{"compound": "L12 Pd3Y", "space_group": "#221", "observed": "a = 4.069 Å", "method": "RPBE", "lattice constant a [Å]": 4.170}
{"compound": "orthorhombic GaY", "space_group": "#63", "observed": "a = 4.302, b = 10.86, c = 4.073 Å (diffraction, on the paper's own axes)", "method": "revTPSS", "lattice constant a [Å]": 4.286, "lattice constant b [Å]": 10.842, "lattice constant c [Å]": 4.036}
{"compound": "Heusler SnHfRu2", "method": "RPBE", "lattice constant a [Å]": 6.487}
{"compound": "alpha-ThSi2-type LaSi2", "space_group": "#141", "observed": "a = 4.28, c = 13.75 Å (C_c (ThSi2 type))", "method": "revPBE", "lattice constant a [Å]": 4.365, "lattice constant c [Å]": 13.939}
{"compound": "orthorhombic As2O5", "observed": "a = 4.626, b = 8.449, c = 8.646 Å (diffraction, on the paper's own axes)", "method": "r²SCAN", "lattice constant a [Å]": 4.643, "lattice constant b [Å]": 8.490, "lattice constant c [Å]": 8.692}
{"compound": "Cu", "observed": "a = 3.615 Å (ccp)", "method": "SCAN", "lattice constant a [Å]": 3.564}
{"compound": "chalcopyrite AlCuTe2", "observed": "a = 5.976, c = 11.8 Å (chalcopyrite, 298 K)", "method": "GGA-PBE", "lattice constant a [Å]": 6.095, "lattice constant c [Å]": 12.097}
{"compound": "distorted-rutile NbO2", "space_group": "#88", "observed": "a = 13.68, c = 5.97 Å (tetragonal)", "method": "MS2", "lattice constant a [Å]": 13.707, "lattice constant c [Å]": 5.993}
{"compound": "hexagonal Mg2Ca", "space_group": "#194", "observed": "a = 6.22, c = 10.1 Å (MgZn2 type (C14))", "method": "r²SCANh", "lattice constant a [Å]": 6.200, "lattice constant c [Å]": 10.228}
{"compound": "Mn5Si3-type Zr5Si3", "observed": "a = 7.87, c = 5.54 Å (Mn5Si3 type)", "method": "GGA-PBE", "lattice constant a [Å]": 8.002, "lattice constant c [Å]": 5.576}
{"compound": "C15 Al2Ca", "observed": "a = 8.038 Å (Cu2Mg type)", "method": "r²SCAN+rVV10", "lattice constant a [Å]": 7.966}
{"compound": "orthorhombic Re2O7", "space_group": "#19", "observed": "a = 5.448, b = 12.508, c = 15.196 Å (diffraction, on the paper's own axes)", "method": "r²SCAN+rVV10", "lattice constant a [Å]": 5.391, "lattice constant b [Å]": 12.309, "lattice constant c [Å]": 15.021}
{"compound": "monoclinic CuBaB2O5", "space_group": "#5", "observed": "a = 6.485, b = 9.165, c = 3.971 Å (on the paper's own axes)", "method": "LDA", "lattice constant a [Å]": 6.361, "lattice constant b [Å]": 9.006, "lattice constant c [Å]": 3.924, "cell angle β [degrees]": 96.60}
{"compound": "monoclinic BaKB5O9", "space_group": "#14", "method": "AM05", "lattice constant a [Å]": 6.699, "lattice constant b [Å]": 14.599, "lattice constant c [Å]": 8.612, "cell angle β [degrees]": 104.47}
{"compound": "triclinic AgPdI3O9", "space_group": "#2", "method": "r²SCAN+D4", "lattice constant a [Å]": 7.224, "lattice constant b [Å]": 7.992, "lattice constant c [Å]": 8.551, "cell angle α [degrees]": 63.14, "cell angle β [degrees]": 76.23, "cell angle γ [degrees]": 82.35}
{"compound": "KOH", "space_group": "P21/c", "observed": "a = 5.947 Å (77 K, neutron powder diffraction, on the paper's own axes)", "method": "r²SCAN+D3", "lattice constant a [Å]": 5.540, "lattice constant b [Å]": 3.941, "lattice constant c [Å]": 7.777, "cell angle β [degrees]": 110.83}
{"compound": "scheelite-type MoCaO4", "observed": "a = 5.226, c = 11.43 Å (scheelite, 298 K, X-ray diffraction)", "method": "GGA-PBEsol", "lattice constant a [Å]": 5.205, "lattice constant c [Å]": 11.307}
{"compound": "trigonal Bi2SrO6", "space_group": "#162", "observed": "a = 5.541, c = 5.34 Å (diffraction)", "method": "GGA-PBEsol", "lattice constant a [Å]": 5.571, "lattice constant c [Å]": 5.342}
{"compound": "spinel-type K2CdC4N4", "observed": "a = 12.866 Å (cubic)", "method": "r²SCANh", "lattice constant a [Å]": 12.864}
{"compound": "ZrSnS3", "space_group": "Pnma", "observed": "a = 9.188, b = 3.717, c = 13.839 Å (295 K, diffraction, on the paper's own axes)", "method": "r²SCAN", "lattice constant a [Å]": 9.466, "lattice constant b [Å]": 3.742, "lattice constant c [Å]": 14.101}
{"compound": "SbAs", "space_group": "R3m", "observed": "a = 4.066, c = 10.889 Å (single crystal, 295 K, single-crystal X-ray diffraction)", "method": "HSE06+D3", "lattice constant a [Å]": 3.998, "lattice constant c [Å]": 10.441}
{"compound": "L12 Pt3Er", "observed": "a = 4.05 Å (ordered Cu3Au type)", "method": "PBE+D3", "lattice constant a [Å]": 4.051}
{"compound": "Ba2YGaTe5", "space_group": "Cmc21", "observed": "a = 4.441, b = 20.035, c = 14.053 Å (153 K, diffraction, on the paper's own axes)", "method": "B3LYP", "lattice constant a [Å]": 4.545, "lattice constant b [Å]": 21.025, "lattice constant c [Å]": 14.538}
{"compound": "orthorhombic Fe7C3", "space_group": "#62", "observed": "a = 4.537, b = 6.892, c = 11.913 Å (diffraction, on the paper's own axes)", "method": "B3LYP", "remark": "it relaxed far from the starting structure", "lattice constant a [Å]": 4.857, "lattice constant b [Å]": 6.696, "lattice constant c [Å]": 12.594}
{"compound": "CsNO3", "space_group": "P31", "observed": "a = 10.902, c = 7.74 Å (diffraction)", "method": "HSE", "lattice constant a [Å]": 11.076, "lattice constant c [Å]": 7.846}
{"compound": "CoP3 skutterudite", "observed": "a = 7.707 Å (skutterudite, 298 K)", "method": "revPBE+D3", "lattice constant a [Å]": 7.591}
{"compound": "face-centered cubic Pb", "observed": "a = 4.945 Å (fcc, 293 K)", "method": "HSEsol", "lattice constant a [Å]": 4.915}
{"compound": "fcc Ca", "space_group": "Fm-3m", "observed": "a = 5.582 Å (293 K)", "method": "AM05", "lattice constant a [Å]": 5.485}
{"compound": "marcasite FeTe2", "space_group": "Pnnm", "observed": "a = 5.29, b = 6.27, c = 3.86 Å (on the paper's own axes)", "method": "AM05", "lattice constant a [Å]": 5.162, "lattice constant b [Å]": 6.148, "lattice constant c [Å]": 3.830}
{"compound": "monoclinic AlBr3", "space_group": "#14", "method": "vdW-DF2", "lattice constant a [Å]": 7.783, "lattice constant b [Å]": 7.052, "lattice constant c [Å]": 10.361, "cell angle β [degrees]": 97.03}
{"compound": "orthorhombic SnCaO3", "space_group": "#62", "observed": "a = 3.92 Å (perovskite, on the paper's own axes)", "method": "BLYP", "lattice constant a [Å]": 5.800, "lattice constant b [Å]": 8.076, "lattice constant c [Å]": 5.627}
{"compound": "α-MgH2", "space_group": "#136", "observed": "a = 4.517, c = 3.021 Å (diffraction)", "method": "LDA", "lattice constant a [Å]": 4.428, "lattice constant c [Å]": 2.973}